First-principles data

Calculations on MgZn4Se5 [I-4] with LDA yield a calculated band gap of 1.3 eV.
Calculations on Nb2Ru3In [P4/mmm] with HSE06 yield a calculated band gap of 0.0 eV.
Calculations on TaNb2WP4 [Pmm2] with HISS yield a calculated band gap of 0.0 eV.
Calculations on La2IrGaSb [P4/mmm] with HSE06 yield a calculated band gap of 0.0 eV.
Calculations on Ag2SbAlTe4 [I-4] with DD-PBE0 yield a calculated band gap of 1.1 eV.
Calculations on AlTe [Fm-3m] (+1.5% uniaxial strain along [001], other dimensions held) with MS-PBEl yield a calculated band gap of 0.0 eV.
With HSE06, we obtain for GaAl2PSb2 [Imm2] a calculated band gap of 1.1 eV.
With HSE06, we obtain for TiNbGe2Si2 [C2] a calculated band gap of 0.0 eV.
Calculations on AlB3P2As2 [P3m1] with r²SCAN+D3(BJ)-ATM+SOC yield a calculated band gap of 0.0 eV.
With HISS, we obtain for CdInGaSe2Te2 [C2] (pressurized to 2 GPa) a calculated band gap of 2.2 eV.
Calculations on YRh [P21/m] with HSE06 yield a calculated band gap of 0.0 eV.
Calculations on MnFe2Co [I4/mmm] with r2SCAN (remark: doubtful: it relaxed to a cell whose proportions differ from the given one's by over 8%) yield a calculated band gap of 0.0 eV.
Calculations on IrCoCuAl3 [P4mm] with LDA yield a calculated band gap of 0.0 eV.
Calculations on SrSnP2O8 [C2/m] with HSE06 yield a calculated band gap of 5.8 eV. Experiment gives SrSnP2O8 (phase not stated) an optical gap of 3.76 eV (UV absorption edge, UV-Vis absorption).
Calculations on Sc6GaN7 [R-3] with r2SCAN yield a calculated band gap of 0.8 eV.
With HSE06, we obtain for Rb2AgZrOF5 [I4mm] (lattice fixed to that of Rb2NaZrOF5) a calculated band gap of 4.6 eV.
Calculations on ScIn2AlN4 [R3m] (-1% biaxial strain in the (0001) plane) with r2SCAN yield a calculated band gap of 2.0 eV.
With HSE06, we obtain for IrAl3 [P-3m1] a calculated band gap of 0.0 eV.
Calculations on magnesium telluride (MgTe) [R3m] (under biaxial strain of +0.5% in the (0001) plane) with mBEEF yield a calculated band gap of 3.4 eV. Experiment gives unstrained MgTe (F-43m) a band gap of 3.5 eV (quoted in the Experimental column of Table 1).
With r²SCAN+rVV10, we obtain for CoCu2Ag2 [P3m1] (pressurized to 16 GPa) a calculated band gap of 0.0 eV.
Calculations on MgScZnNi [F-43m] with HSE06 yield a calculated band gap of 0.0 eV.
Calculations on ZrTiS4Br3Cl [P1] with MS0 yield a calculated band gap of 1.4 eV.
Calculations on LiScCu4 [F-43m] with HSE06 yield a calculated band gap of 0.0 eV.
With LDA, we obtain for Al4AsSb3 [P-4m2] (+2% strain applied along the [100] axis) a calculated band gap of 0.8 eV.
With LDA, we obtain for W3SSe5 [P3m1] a calculated band gap of 0.0 eV.
With AM05, we obtain for MgAuZn [Pm] a calculated band gap of 0.0 eV.
With HSE06, we obtain for Ni2CuAl [I4/mmm] a calculated band gap of 0.0 eV.
Calculations on L10 CoPt with optB88-vdW yield a calculated band gap of 0.0 eV. In the lab, CoPt (phase not stated) shows a band gap of 0 eV (metallic, no gap).
Calculations on ScRuZn2 [I4/mmm] with revTPSS yield a calculated band gap of 0.0 eV.
With HSE06, we obtain for Zr2Bi [I4/mmm] (lattice fixed to that of Ti2Bi) a calculated band gap of 0.0 eV.
Calculations on Ti2WAl3 [R-3m] with PBEsol+DMFT yield a calculated band gap of 0.0 eV.
With PBEsol, we obtain for AlRh2Ni [P4/mmm] a calculated band gap of 0.0 eV.